A sheet of CoSI [C2/m] (2 layers) was studied in evGW0@r2SCAN, where its calculated E_g (direct) equals 1.878 eV.
Within HSE06, In2AlN2As (1 0 0) [Imm2, No. 44] (7.3-Å-thick slab) is found to have a conduction band minimum below the vacuum level of 4.15 eV.
Within PBEsol+U, the (111) surface of Cs2MnBr6 [Fm-3m] (12.2 Å film) is found to have a highest spin moment of any atom of 3.684 Bohr magnetons.
Within PBEsol, SnGe3S2TeSe [Cm, No. 8] is found to have an enthalpy of formation of -0.26 eV atom⁻¹.
RuNi2Cu (11-20) [R3m, No. 160] (7.7-Å-thick slab) was studied in r2SCAN+rVV10 (remark: doubtful), where its magnetic moment equals 0.64 μ_B/atom.
EuCu2Ga2 [P4/nmm, No. 129] was studied in HSE06, where its calculated bandgap equals 0.00 eV.
Within r2SCAN+D3(BJ)-ATM, In substituting for Ag in Mg4La5Ag [P4/mmm] (1 in 4) is found to have a D(E) averaged from about 0.4 eV below to about 0.4 eV above E_F of 1.007 states/eV per atom.
Zr2TiZn3 [P4/mmm, No. 123] was studied in r2SCAN, where its lattice parameter a equals 3.245 Å, its lattice constant c equals 9.845 Å, its mass density equals 6.830 g/cm3, its mean NN distance equals 2.787 Å and its shortest interatomic distance equals 2.711 Å.
Within r2SCAN, SrTcO3 (0 0 1) [C2/m, No. 12] (8.2-Å-thick slab) (remark: doubtful: the gap is so narrow that the bands may be crossed or inverted) is found to have a calculated E_g (direct) of 0.158 eV.
The point defect Ga_{Pt} in Fe4Pt [I4/m, No. 87] (site fraction 1/5) was studied in HSE06 (remark: doubtful: it includes the strain energy of another functional's geometry), where its energy of substitution equals 0.63 eV.
Within PBEsol, Ru3Rh3Co2 (11-20) [R-3m, No. 166] (5.3-Å-thick slab) is found to have a magnetic moment of 0.54 μ_B/atom.
Within PET-MAD-S 1.6 (machine-learned potential), GeGa2Te4 [I-4] (remark: doubtful: the cell is unstable against strain in DFT) is found to have a C11 of 36.19 GPa, a C12 of 18.03 GPa, a C13 of 22.09 GPa, a C33 of 31.11 GPa and a C44 of 5.41 GPa.
Within HSE06, Mg2Nb2O7 (1 1 0) [C2/m, No. 12] (5.2-Å-thick slab) is found to have a calculated bandgap of 5.34 eV.
Within r2SCAN, BaH2TeO2F4 (1 0 0) [Pmn21, No. 31] (12.3-Å-thick slab) is found to have a calculated bandgap of 5.37 eV. As measured, bulk BaH2TeO2F4 (Pmn21) has an optical gap of 5.9 eV.
Within r2SCAN, the neutral point defect V_{Se} in spinel mercury chromium selenide (simulation box of 28 atoms) is found to have an average outward relaxation of the first-neighbor shell around the defect of -0.404 Å and a greatest distance moved by any host atom of 1.762 Å.
The point defect P_{O} in Sr2FeTaO6 [Fm-3m, No. 225] (site fraction 1/24) was studied in r2SCAN (remark: not the ground state; doubtful: two programs disagree under PBEsol), where its total spin magnetic moment of the cell equals 19 Bohr magnetons.
Within r2SCAN, the point defect Ga_{Pt} in MgScPtCu [F-43m, No. 216] (site fraction 1/8) is found to have a D(E) averaged from about 0.4 eV below to about 0.4 eV above E_F of 0.481 states/eV per atom.
Ca2NiC2 [P-3m1, No. 164] was studied in HSE06, where its D(E) averaged from about 0.4 eV below to about 0.4 eV above E_F equals 0.411 states/eV per atom.
MnBiSe2Br (0 1 0) [Pnma, No. 62] (8.0-Å-thick slab) was studied in r2SCAN (remark: not the ground state), where its magnetic moment equals 1.00 μ_B/atom.
Within HSE06, Ba2Sr2TiCoO8 [Amm2, No. 38] is found to have a highest spin moment of any atom of 1.023 Bohr magnetons.
Within vdW-DF-cx, AlTe [Fm-3m] is found to have a mean atomic volume of 25.3 Å^3/atom.
YbNi4P2 (0 0 1) [P42/mnm, No. 136] (7.1-Å-thick slab) was studied in PBEsol, where its surface energy per unit area equals 2.09 J/m².
Within r2SCAN, potassium lanthanum sulfide (KLaS2) [R-3m, No. 166] is found to have a mean atomic volume of 29.2 Å^3/atom. Measurements on it find a volume of 28.79 Å³/atom (300 K, diffraction).
A (110) surface slab of TiNbO4 (film thickness ca. 7 Å, Miller indices {100} in the underlying tetragonal lattice, Se substitution at the outermost O positions) was studied in PBEsol, where its D(E) averaged from about 0.2 eV below to about 0.2 eV above E_F equals 0.439 states/eV per atom.
Hf2Nb3TiC6 (1 0 0) [C2/m, No. 12] (9.5-Å-thick slab) was studied in r2SCAN, where its surface energy per unit area equals 3.61 J/m².
Within HSE06, a neutral Pt-on-Ni antisite (14-fold site) in RuPt2Ni2Al5 [P4mm] (40-atom cell) is found to have a D(E) averaged from about 0.4 eV below to about 0.4 eV above E_F of 0.267 states/eV per atom.
A (110) surface slab of WRh (roughly 8 Å in thickness, a {100} face of the cubic parent, outermost rhodium substituted with iridium) was studied in PBEsol, where its D(E) averaged from about 0.2 eV below to about 0.2 eV above E_F equals 1.012 states/eV per atom.
Within PBEsol, Co2NiIr2Al5 [Cm, No. 8] is found to have a magnetic moment of 0.09 μ_B/atom.
Within SCAN+rVV10, Ti2NiAs (1 0 0) [P21/m, No. 11] (9.3-Å-thick slab) is found to have a work function Φ of 4.24 eV.
The point defect Al_{Sn} (site 1 of 2) in MgPbSnS3 [P3m1, No. 156] (site fraction 1/8) was studied in rMS-RPBEl, where its calculated width of the largest electronic gap close to E_F equals 0.499 eV and its calculated gap between the highest occupied and lowest unoccupied levels equals 0.000 eV.
BaGa5 [P6/mmm, No. 191] was studied in MACE-MPA-0 (machine-learned potential), where its enthalpy of formation equals -0.30 eV atom⁻¹.
MgCuInTe3 (0 1 0) [Cm, No. 8] (8.9-Å-thick slab) was studied in HSE06, where its conduction band minimum below the vacuum level equals 3.49 eV.